First-principles data

With PET-MAD-S 1.6 (machine-learned potential), we obtain for trigonal WAlN2 (P3m1, #156) a stiffness matrix element C44 of 101.7 GPa.
Calculations on trigonal Zr2SiN3 (P-3m1, #164) with GGA-PBEsol yield a stiffness matrix element C44 of 160.3 GPa, an isotropic Poisson ratio (VRH) of 0.278, an aggregate compressional wave velocity VP of 7.842 km s⁻¹, a transverse wave speed cT in a polycrystalline solid of 4.349 km s⁻¹ and a ΘD (elastic) of 660.3 K.
Calculations on L12 LaTl3 (Pm-3m, #221) with LDA yield a stiffness matrix element C44 of 28.32 GPa, an isotropic Poisson ratio (VRH) of 0.316, an aggregate compressional wave velocity VP of 2.820 km s⁻¹, a transverse wave speed cT in a polycrystalline solid of 1.463 km s⁻¹ and a ΘD (elastic) of 162.4 K.
With PET-MAD-S 1.6 (machine-learned potential), we obtain for rhombohedral YInN2 (R-3m, #166) a stiffness matrix element C44 of 67.36 GPa, an isotropic Poisson ratio (VRH) of 0.301, an aggregate compressional wave velocity VP of 6.464 km s⁻¹, a transverse wave speed cT in a polycrystalline solid of 3.446 km s⁻¹ and a ΘD (elastic) of 481.4 K.
Calculations on trigonal TiHfNbN3 (P3m1, #156) with PET-OMat-S (machine-learned potential) yield a stiffness matrix element C44 of 173.7 GPa, an isotropic Poisson ratio (VRH) of 0.293, an aggregate compressional wave velocity VP of 6.846 km s⁻¹, a transverse wave speed cT in a polycrystalline solid of 3.705 km s⁻¹ and a ΘD (elastic) of 556.7 K.
With PET-OMAD-S (machine-learned potential), we obtain for Ga2AlSb2As (P3m1) a stiffness matrix element C44 of 25.51 GPa.
With EAM (force field), we obtain for hexagonal Ni3Pd (P-6m2, #187) a stiffness matrix element C44 of 42.28 GPa, an isotropic Poisson ratio (VRH) of 0.327, an aggregate compressional wave velocity VP of 4.712 km s⁻¹, a transverse wave speed cT in a polycrystalline solid of 2.387 km s⁻¹ and a ΘD (elastic) of 346.6 K.
With PET-OMAD-S (machine-learned potential), we obtain for tetragonal NaLaSn2O6 (P4/mmm, #123) (at 12 GPa) a stiffness matrix element C44 of 65.37 GPa.
Calculations on HgZnSe2 (P63mc) with Stillinger-Weber (force field) yield a stiffness matrix element C44 of 17.42 GPa, an isotropic Poisson ratio (VRH) of 0.331, an aggregate compressional wave velocity VP of 3.574 km s⁻¹, a transverse wave speed cT in a polycrystalline solid of 1.798 km s⁻¹ and a ΘD (elastic) of 204.5 K.
With PET-OMat-S (machine-learned potential), we obtain for tetragonal Ni2FeMo (P4/mmm, #123) a stiffness matrix element C44 of 132.6 GPa, an isotropic Poisson ratio (VRH) of 0.306, an aggregate compressional wave velocity VP of 5.965 km s⁻¹, a transverse wave speed cT in a polycrystalline solid of 3.151 km s⁻¹ and a ΘD (elastic) of 455.1 K.
Calculations on trigonal BAl2AsSb2 (P3m1, #156) with GGA-PBE yield a stiffness matrix element C44 of 32.72 GPa, an isotropic Poisson ratio (VRH) of 0.242, a Vickers hardness (empirical model) of 5.982 GPa, an aggregate compressional wave velocity VP of 5.130 km s⁻¹, a transverse wave speed cT in a polycrystalline solid of 2.993 km s⁻¹ and a ΘD (elastic) of 342.7 K.
With LDA, we obtain for rock-salt NbC (Fm-3m) a stiffness matrix element C44 of 189.2 GPa, an isotropic Poisson ratio (VRH) of 0.218, an aggregate compressional wave velocity VP of 8.934 km s⁻¹, a transverse wave speed cT in a polycrystalline solid of 5.362 km s⁻¹ and a ΘD (elastic) of 799.9 K. Measurements on NbC (Fm-3m) find a C44 of 150 GPa (rock salt, single crystal), a Poisson's ratio of 0.22 (experiment of Brown et al. 1966) and a Debye temperature of 742 K (from elastic constants, per gram-atom basis, average or preferred value).
Calculations on rhombohedral Sn2SSe (R-3m, #166) (on the lattice of Pb2SSe) with GGA-PBE yield a stiffness matrix element C44 of 31.71 GPa, an isotropic Poisson ratio (VRH) of 0.214, an aggregate compressional wave velocity VP of 3.720 km s⁻¹, a transverse wave speed cT in a polycrystalline solid of 2.243 km s⁻¹ and a ΘD (elastic) of 241.6 K.
Calculations on tetragonal Mg4As2Se (P4/mmm, #123) with MACE-MPA-0 (machine-learned potential) yield a stiffness matrix element C44 of 25.07 GPa.
Calculations on body-centered cubic molybdenum with LDA yield a stiffness matrix element C44 of 106.3 GPa, an isotropic Poisson ratio (VRH) of 0.310, an aggregate compressional wave velocity VP of 6.571 km s⁻¹, a transverse wave speed cT in a polycrystalline solid of 3.446 km s⁻¹ and a ΘD (elastic) of 465.3 K. As measured, it has a C44 of 111 GPa (single crystal, 298 K), a Poisson's ratio of 0.293 (bcc), a longitudinal speed of sound of 6.286 km/s (sample density 10.09 g/cm3), a transverse speed of sound of 3.35 km/s (polycrystal, 295 K) and a Debye temperature of 379 K (calorimetric).
With rVV10, we obtain for trigonal GeSnS3Se (P3m1, #156) a stiffness matrix element C44 of 10.28 GPa.